compound & symmetry & system & theory & remark & result & experiment \\
\hline
C14 Laves phase Co$_{2}$Ta & - & (10$\bar{1}$0) plane strained biaxially by +3.6%, remaining dimensions unchanged & DFT-r2SCAN & - & calculated bandgap 0.00 eV & - \\
FeScGe & I4/mmm & treated as non-magnetic & WC & doubtful: it includes the strain energy of another functional's geometry & energy relative to the ferromagnetically initialized state 1.49 meV per Fe atom & - \\
Ga3AlTeSe3 & P3m1 & - & HSE06+D3 & - & calculated lowest direct band-gap energy E$_{dir}$ 1.460 eV; directional harmonic mean hole mass ⟨1/m$_{h}$*⟩⁻¹ 0.455 m0 & - \\
Ta2MoGe2Si4 & C2 & at 6 GPa & N12 & - & near-Fermi-level density of states (DOS, window half-width ≈ 0.2 eV) 0.318 states/eV per atom & - \\
Ag$_{3}$RuCa$_{2}$O$_{6}$ & C2/m & - & MACE-MPA-0 (machine-learned potential) & without LO-TO splitting & highest Γ-point phonon frequency 569 1/cm & - \\
In$_{4}$CoLa & Cmcm & - & PBEsol+DMFT & - & largest lasting magnetic moment of any d shell in the paramagnetic regime 0.220 Bohr magnetons; largest unscreened (instantaneous) d-shell local moment 1.406 Bohr magnetons; mass enhancement factor 1.260 & - \\
C$_{5}$FeO$_{5}$ & C2/c & under biaxial strain of +2% in the (001) plane & r2SCAN+D3(BJ) & - & mean atomic volume 15.4 Å³ per atom & unstrained C5FeO5 (C2/c): volume = 16.01 Å³/atom (diffraction) \\
C34H24Te2 & C2/c & - & r2SCAN+D3(BJ) & - & effective mass of electrons 1.28 m0 & - \\
Ga$_{2}$InBSb$_{4}$ & R3m & - & PET-OMat-S (machine-learned potential) & - & ΔH$_{f}$ 0.16 eV atom⁻¹ & - \\
CuAuPtSc & Pmmm & - & DFT-PBEsol & - & mean atomic volume 15.5 Å³ per atom & - \\
Mg3N2 & P-3m1 & +3% biaxial strain in the (11-20) plane & optB88-vdW & - & calculated bandgap 1.40 eV & unstrained Mg3N2 (anti-bixbyite, Ia-3): band gap = 2.8 eV \\
AlW$_{3}$ & P4/mmm & - & r2SCAN-L & doubtful & mean carrier speed at the Fermi energy 3.836 10⁵ m/s & - \\